Simulation summary

With r2SCAN, we obtain for zinc-blende CuCl in F-43m an atomic volume of 19.3 Å³ per atom. Measurements on it find a volume of 19.90 Å³/atom (diffraction).
Calculations on AlB$_{3}$N$_{2}$P$_{2}$ in R3m with PBE yield an atomic volume of 10.1 Å³ per atom.
With MEAM (force field), we obtain for L10 MnNi in P4/mmm (at a pressure of 6 GPa) an atomic volume of 11.3 Å³ per atom. Measurements on MnNi (P4/mmm) at ambient pressure find a volume of 11.89 Å³/atom (diffraction).
Calculations on NiCuAl2 in Imm2 (-0.5% uniaxial strain along [001]) with PBEsol yield an atomic volume of 12.6 Å³ per atom.
With r2SCAN, we obtain for KYO$_{2}$ in R$\bar{3}$m an atomic volume of 16.0 Å³ per atom.
With PBE, we obtain for Ag$_{5}$CuSn$_{2}$ in Pmm2 an atomic volume of 18.7 Å³ per atom.
Calculations on Hg2AuBi in F-43m with PBEsol yield an atomic volume of 23.0 Å³ per atom.
With SevenNet-0 (machine-learned potential), we obtain for LuGaO$_{3}$ in Cm an atomic volume of 16.9 Å³ per atom.